Compound & Space group & Functional & Incompressibility [GPa] & measured \\
\hline
ordered Cs0.75Rb0.25EuMo2O8 & #5 & r²SCAN & 39 & - \\
Dy3S2Si & #71 & r²SCAN & 88 & - \\
Ga2Ge3Sc3 & #108 & r²SCAN & 86 & - \\
B4Ir5La2 & #69 & r²SCAN & 218 & - \\
Li2TcF6 & P42/mnm & r2SCAN+rVV10 & 60 & - \\
FeRu & Pm-3m & r²SCAN & 231 & - \\
Ge4Ir4Na3 & #217 & PBEsol & 117 & - \\
Fe3GeNi12 & #229 & r²SCAN & 209 & - \\
Sc3C & P-3m1 & r2SCAN+rVV10 & 79 & - \\
CrB-type SiSr & - & r2SCAN+rVV10 & 48 & - \\
AlGdNi2 & #194 & r²SCAN & 95 & - \\
HfTe3 & #11 & r2SCAN+D4 & 31 & bulk modulus 45.3 GPa (295 K, high-pressure synchrotron powder diffraction) \\